Crystal; Space group; System; Functional; Remark; Result; experimental value
strontium zinc phosphide SrZn2P2; P-3m1; -; HSE06+SOC; -; undoped Seebeck coefficient (900 K) -149 μV/K; -
MnH2P2O7; C2/c; -; r2SCAN+U; -; "energy above hull 0.0 meV/atom; density 2.96 g/cm³"; -
In4Se3S2; C2/m; for T = 300 K; r2SCAN+rVV10; "metallic, and in good metals electrons carry most of the heat; the lattice part leaves out scattering by electrons, so may be too high"; "lattice thermal conductivity within one 100 nm grain (a) 0.99 W/(m K); lattice thermal conductivity within one 100 nm grain (b) 1.7 W/(m K); lattice thermal conductivity within one 100 nm grain (c) 0.84 W/(m K)"; -
FeTiWO6; P42nm; -; HSE06; -; "electronic permittivity 6.19; refractive index 2.49; birefringence 0.186; reflectance below the gap 0.182; electronic polarisability 14.9 Å³ per formula unit"; -
CePO4; P6_222; for T = 600 K; r2SCAN+U; -; "lattice thermal conductivity (a) 1.8 W/(m K); lattice thermal conductivity (b) 1.8 W/(m K); lattice thermal conductivity (c) 2.8 W/(m K)"; -
Ba2MgC6O6N6; R-3; electrons; HSE06+SOC; -; "Seebeck coefficient at 900 K (doping 1e+18 per cm³) -775 μV/K; Seebeck coefficient at 900 K (doping 1e+19 per cm³) -576 μV/K; Seebeck coefficient at 900 K (doping 1e+20 per cm³) -378 μV/K; Seebeck coefficient at 900 K (doping 1e+21 per cm³) -183 μV/K"; -
open-framework Si (Si24); Cmcm; -; r2SCAN+SOC; The undoped crystal's own electrons and holes change the coefficient by 10 μV/K or more up to 10¹⁹ per cm³ at 900 K, and the second set's often at heavier doping and lower temperature too. Those values hang on the gap, and on giving electrons and holes the same relaxation time. r2SCAN usually makes a gap too narrow. HSE06 gives these bands a gap of 1.03 eV; "undoped Seebeck coefficient with scattering by density of states (600 K) 379 μV/K; undoped Seebeck coefficient with scattering by density of states (900 K) 244 μV/K"; -
ZrZn; Pm-3m; -; HSE06+SOC; -; "undoped carriers of each sign (300 K) 3.3e+20 per cm³; undoped carriers of each sign (600 K) 4.1e+20 per cm³; undoped carriers of each sign (900 K) 5.8e+20 per cm³"; -
alpha-LiGaO2; R-3m; at 300 K; r2SCAN; -; "lattice thermal conductivity (a) 13 W/(m K); lattice thermal conductivity (b) 13 W/(m K); lattice thermal conductivity (c) 6.2 W/(m K)"; LiGaO2 (Pna21): thermal conductivity 17 W/(m K) (single crystal, 295 K, 3-omega)
ScNaGe2O6 pyroxene; -; holes; r2SCAN+SOC; -; "Seebeck coefficient at 300 K (doping 1e+18 per cm³) 705 μV/K; Seebeck coefficient at 300 K (doping 1e+19 per cm³) 507 μV/K; Seebeck coefficient at 300 K (doping 1e+20 per cm³) 314 μV/K; Seebeck coefficient at 300 K (doping 1e+21 per cm³) 145 μV/K"; -
CrTeSe4; P2/m; -; r2SCAN+rVV10; -; "rms displacement along one axis at 298 K (Cr) 0.091 Å; rms displacement along one axis at 298 K (Te) 0.101 Å; rms displacement along one axis at 298 K (Se) 0.100 Å"; -
lutetium yttrium oxide LuY15O24; C2; -; r2SCAN; -; elastic constant (C46) -0.1 GPa; -
palladium rhodium fluoride PdRhF6; R-3; -; r2SCAN; -; volume 12 Å³/atom; -
Ca2MgF6; P42/mnm; -; r2SCAN; -; "rms displacement along one axis at 0 K (Ca) 0.050 Å; rms displacement along one axis at 0 K (Mg) 0.052 Å; rms displacement along one axis at 0 K (F) 0.067 Å"; -
magnesium phosphide MgP2; Cmce; negative charge carriers (e⁻); HSE06+SOC; -; "highest power factor over relaxation time (with a coefficient of at least 100 microvolt per K, 300 K) 1.8 ×10¹⁰ W/(m K² s); highest power factor over relaxation time (with a coefficient of at least 100 microvolt per K, 600 K) 18 ×10¹⁰ W/(m K² s)"; -
lime (CaO); -; -; r2SCAN; -; "band edge's slope at 300 K (valence edge at a fixed lattice) 0.22 meV/K; band edge's zero point shift (valence edge at a fixed lattice) 231 meV; band edge's shift at 300 K (valence edge at a fixed lattice) 256 meV"; -